Experiment gives PbSe (Fm-3m) at ambient pressure a volume of 28.71 Å³/atom (diffraction). According to rev-vdW-DF2, lead selenide (PbSe) in No. 63 (at 2 GPa) has a volume of 27.3 Å³/atom. According to MACE-MPA-0 (machine-learned potential), InGaNSb in No. 25 (remark: doubtful: it relaxed to a cell whose proportions differ from the given one's by over 8%) has a volume of 21.5 Å³/atom. When unstrained InP (F-43m) is measured, the volume is 25.41 Å³/atom (diffraction). At the DFT (PBEsol) level, zinc-blende InP in F-43m (-1% biaxial strain in the (001) plane) shows a volume of 25.0 Å³/atom. According to PET-OMat-S+D3(BJ) (machine-learned potential), diphosphorus triselenide (P<sub>2</sub>Se<sub>3</sub>) in No. 166 has a volume of 20.5 Å³/atom. At the MACE-MPA-0 (machine-learned potential) level, ScGa<sub>2</sub>AlO<sub>6</sub> in No. 8 (at 3 GPa) shows a volume of 10.4 Å³/atom. At the PET-OMat-S (machine-learned potential) level, La2MgSnO6 in Fm-3m (at 10 GPa) shows a volume of 12.3 Å³/atom. According to DFT (PBEsol), BaSrHfSnO6 in Pmmm has a volume of 13.9 Å³/atom. Measurements on unstrained SiO2 (P3121) find a volume of 12.62 Å³/atom (diffraction). According to PBEsol+D3(BJ)-ATM, alpha-quartz SiO2 in P3221 (+2% biaxial strain in the (0001) plane) has a volume of 12.8 Å³/atom. According to DFT (PBE), LuAlO3 in R-3c has a volume of 10.2 Å³/atom. At the PET-MAD-S 1.6 (machine-learned potential) level, TiNbCuAl<sub>5</sub> in No. 123 (-1% biaxial strain in the (001) plane) shows a volume of 15.1 Å³/atom. At the DFT (PBE) level, TiWGe in No. 189 shows a volume of 15.9 Å³/atom. According to PET-OMAD-S (machine-learned potential), PbGeSSe in No. 26 (-1.5% biaxial strain in the (010) plane) has a volume of 23.4 Å³/atom. At the PET-OMat-S (machine-learned potential) level, Sn3CGe2 in P3m1 shows a volume of 25.3 Å³/atom. At the PET-OMat-S+D3(BJ) (machine-learned potential) level, Ba<sub>2</sub>ZrSnO<sub>6</sub> in No. 123 (+0.5% biaxial strain in the (001) plane) shows a volume of 14.8 Å³/atom. Experimentally, LiAg2Al (Fm-3m) has a volume of 15.74 Å³/atom (diffraction). According to DFT (PBE), LiAg2Al in Fm-3m has a volume of 16.0 Å³/atom. At the GFN1-xTB (tight binding) level, W<sub>2</sub>MoS<sub>3</sub>Se<sub>3</sub> in No. 8 (+1.6% biaxial strain in the (001) plane) shows a volume of 18.5 Å³/atom.